Calculated properties

[PBE] AlSnCoRu [P4mm], in the RuCoGaAl lattice: electronic density of states near the Fermi level (within about 0.2 eV) = 0.389 states/eV per atom, mean Fermi velocity ⟨vF⟩ = 3.645 10⁵ m/s, spin polarization around the Fermi energy = -4.96 %, maximum site-projected spin moment = 0.251 μ_B
[PBE] Ni3Pd3GeSi2 [P-6]: volume per atom = 13.1 Å³/atom
[BLYP] Li3N [P6/mmm], +1% uniaxial strain along [0001]: volume per atom = 11.3 Å³/atom [lab value: unstrained Li3N (P6/mmm): volume 11.36 Å³/atom (diffraction)]
[PBE+D3(BJ)] orthorhombic ZnGeN2 [Pna21] (remark: doubtful: it includes the strain energy of another functional's geometry): formation energy = -0.24 eV per atom